Calculated properties

Experimentally, unstrained Sr3SiO (Pnma) has a volume of 25.54 Å³/atom (diffraction). Calculations on Sr3SiO in Imma, #74 (biaxially strained by +1% in the (100) plane) with PET-OMat-S+D3(BJ) (machine-learned potential) yield a volume of 26 Å³/atom.
Experimentally, unstrained Si3N4 (γ, spinel, Fd-3m) has a band gap of 5.05 eV (direct). With r2SCAN, we obtain for spinel silicon nitride (ε = +1.6% along [110], all other strain components zero) a theoretical band gap of 3.7 eV.
Calculations on Ba2NbIrO6 (barium niobium iridium oxide) in Fm-3m, #225 with SevenNet-l3i5 (machine-learned potential) yield a lowest optical phonon at the zone centre (negative if imaginary) of 106.5 cm⁻¹.
With r2SCAN, we obtain for Li3SeH in Pm-3m (+0.5% biaxial strain in the (111) plane) a volume of 12 Å³/atom.